B2 FeCo (space group Pm-3m, #221), +1% (001) biaxial strain by PBE → density 8.229 g/cm³, mean distance to the nearest neighbour 2.469 Å, shortest distance from Fe to its first shell of neighbours 2.469 Å, longest distance from Fe to its first shell of neighbours 2.469 Å, strain normal to the (001) plane -1.030 %; vs experimental value: unstrained FeCo (wairauite, Pm-3m): density = 8.23 g/cm³ (calculated from X-ray cell)
AlB2P3 (space group P-6m2, #187) by PBE+D3(BJ) → density 2.546 g/cm³, mean distance to the nearest neighbour 2.006 Å, lattice constant a 3.225 Å, mean distance from the P site to its 3 nearest neighbours 2.035 Å
InCa2SbO6 (space group P4/mmm, #123) by PBEsol → density 5.165 g/cm³, mean distance to the nearest neighbour 2.120 Å, lattice constant a 4.035 Å, lattice constant c 8.150 Å, mean distance from the Ca site to its 12 nearest neighbours 2.876 Å
SnPdMgLi (space group F-43m, #216) by PBEsol → density 6.413 g/cm³, mean distance to the nearest neighbour 2.783 Å, lattice constant a 6.428 Å, mean distance from the Pd site to its 8 nearest neighbours 2.783 Å; vs experimental value: a = 6.412 Å (powder X-ray diffraction)
Al4Ni2CoRu (space group Pmmm, #47) by PBEsol → density 6.657 g/cm³, mean distance to the nearest neighbour 2.490 Å, lattice constant a 2.947 Å, lattice constant b 5.644 Å, lattice constant c 5.779 Å, mean distance from the Ru site to its 8 nearest neighbours 2.515 Å
SiGe5N8 (space group I-4, #82) by PBEsol → density 5.434 g/cm³, mean distance to the nearest neighbour 1.806 Å, lattice constant a 6.770 Å, lattice constant c 6.711 Å, mean distance from the Si site to its 4 nearest neighbours 1.756 Å
InS (space group R3m, #160) by PBE+D3(BJ) → density 4.652 g/cm³, mean distance to the nearest neighbour 2.534 Å, lattice constant a 3.883 Å, lattice constant c 24.10 Å, mean distance from the S site to its 3 nearest neighbours 2.534 Å; vs experimental value: InS (orthorhombic, Pnnm): density = 5.2 g/cm³ (298 K)
Ru3Co2Ni (space group P-3m1) by PBE → density 10.63 g/cm³, mean distance to the nearest neighbour 2.444 Å, lattice constant a 4.124 Å, lattice constant c 5.088 Å, mean distance from the Ru site to its 8 nearest neighbours 2.556 Å
AlYSc2O6 (space group R3, #146) by PBE → density 4.357 g/cm³, mean distance to the nearest neighbour 2.007 Å, lattice constant a 5.362 Å, lattice constant c 13.86 Å, mean distance from the Y site to its 6 nearest neighbours 2.308 Å
MgSnO3 (space group R3m) by rev-vdW-DF2 → density 4.547 g/cm³, mean distance to the nearest neighbour 2.032 Å, lattice constant a 3.268 Å, lattice constant c 22.63 Å, mean distance from the Sn site to its 6 nearest neighbours 2.131 Å
Sr4SeS3 (space group Pm-3m) by PBEsol → density 3.967 g/cm³, mean distance to the nearest neighbour 3.019 Å, lattice constant a 6.037 Å, mean distance from the Sr site to its 6 nearest neighbours 3.019 Å
Mn2HgS3 (space group Imm2), spins alternating (001) planes by PBE → density 4.928 g/cm³, mean distance to the nearest neighbour 2.404 Å
Zr3HfS8 (space group P-4m2, #115) by PBE → density 4.716 g/cm³, mean distance to the nearest neighbour 2.551 Å, lattice constant a 4.411 Å, lattice constant c 12.83 Å, mean distance from the S site to its 2 nearest neighbours 2.551 Å
GaCuO2 (space group Pna21, #33) by PBEsol → density 5.884 g/cm³, mean distance to the nearest neighbour 1.881 Å, lattice constant a 5.332 Å, lattice constant b 6.446 Å, lattice constant c 5.428 Å, mean distance from the Cu site to its 4 nearest neighbours 2.132 Å; vs experimental value: a = 5.46, b = 6.61, c = 5.274 Å (293 K, diffraction, on the paper's own axes); GaCuO2 (R-3m): density = 6.034 g/cm³ (X-ray)
PbBiInTe4 (space group I-4m2) by r²SCAN → density 6.952 g/cm³, mean distance to the nearest neighbour 3.014 Å, lattice constant a 6.325 Å, lattice constant c 12.44 Å, mean distance from the In site to its 6 nearest neighbours 3.079 Å
FeS (space group P63/mmc, #194) by PBEsol → density 6.162 g/cm³, mean distance to the nearest neighbour 2.282 Å, lattice constant a 3.295 Å, lattice constant c 5.037 Å, mean distance from the S site to its 6 nearest neighbours 2.282 Å; vs experimental value: FeS (troilite, P-62c): density = 4.83 g/cm³ (at STP)
Sr2IrO4 (space group I4/mmm) by PBE → density 7.181 g/cm³, mean distance to the nearest neighbour 2.137 Å, lattice constant a 3.955 Å, lattice constant c 12.76 Å, mean distance from the Ir site to its 6 nearest neighbours 2.011 Å; vs experimental value: a = 3.89, c = 12.92 Å (K2MgF4 type)
CoCl2 (space group C2/m, #12) by rVV10 → density 3.476 g/cm³, mean distance to the nearest neighbour 2.451 Å, lattice constant a 6.220 Å, lattice constant b 3.564 Å, lattice constant c 5.594 Å, β of the conventional cell 90.07 °; vs experimental value: CoCl2 (hexagonal, R-3m): density = 3.36 g/cm³ (298 K)
MgPb2Se3 (space group P-3m1, #164) by PBE → density 6.936 g/cm³, mean distance to the nearest neighbour 2.952 Å, lattice constant a 4.219 Å, lattice constant c 10.49 Å, mean distance from the Mg site to its 6 nearest neighbours 2.835 Å
TiSiC2 (space group P63mc) by PBEsol → density 3.591 g/cm³, mean distance to the nearest neighbour 1.913 Å, lattice constant a 3.222 Å, lattice constant c 10.29 Å, mean distance from the Ti site to its 4 nearest neighbours 2.001 Å
Al4NiPt2Co (space group Pm, #6) by r²SCAN → density 9.691 g/cm³, mean distance to the nearest neighbour 2.446 Å, lattice constant a 5.151 Å, lattice constant b 3.931 Å, lattice constant c 5.508 Å, β of the conventional cell 108.9 °
ZrPbBa2O6 (space group P4/mmm, #123) by PBE → density 7.046 g/cm³, mean distance to the nearest neighbour 2.301 Å, lattice constant a 4.294 Å, lattice constant c 8.551 Å, mean distance from the Zr site to its 6 nearest neighbours 2.125 Å
V5Hf3N8 (space group Pmm2, #25) by PBEsol → density 9.852 g/cm³, mean distance to the nearest neighbour 2.080 Å, lattice constant a 2.909 Å, lattice constant b 10.47 Å, lattice constant c 4.991 Å, mean distance from the V site to its 6 nearest neighbours 2.087 Å
2H-WTe2 (space group P63/mmc, #194) by rev-vdW-DF2 → density 9.539 g/cm³, mean distance to the nearest neighbour 2.737 Å, lattice constant a 3.536 Å, lattice constant c 14.12 Å, mean distance from the Te site to its 3 nearest neighbours 2.737 Å; vs experimental value: WTe2 (orthorhombic, Pmn21): density = 9.43 g/cm³ (298 K)